C66: theory against experiment

matlockite-type BaIF (P4/nmm). Calculations give 27.1 GPa with r2SCAN+rVV10. In the lab it is 24.3 GPa (sound velocities).

defect stannite HgIn2Te4. Calculations give 25.3 GPa with PBE0, 24.7 GPa with HSE and 27 GPa with DFT-LDA. Measurements give 24.1 GPa (defect stannite, single crystal, 77 K or room temperature, ultrasonic pulse superposition).

2H-MoSe2 (P63/mmc). Calculations give 64.8 GPa with r²SCAN, 55.7 GPa with GGA-PBE and 67.2 GPa with PBE0. Measurements give 71 GPa (single crystal, micro-Brillouin light scattering).

InPS4 (I-4). Calculations give 12.3 GPa with r²SCAN. Experiment gives 13.92 GPa (Brillouin scattering) and 13.6 GPa (Brillouin scattering).